Simulation summary

GAM predicts that chalcopyrite MgSiN2 has a calculated direct gap Eg,dir of 4.034 eV. As measured, MgSiN2 (Pna21) has a smallest direct gap of 6.35 eV (film, optical transmittance).

r²SCAN+rVV10 predicts that Mg3BN3 (P63/mmc) (+1.5% isotropic strain within the (0001) plane) has a calculated direct gap Eg,dir of 1.589 eV.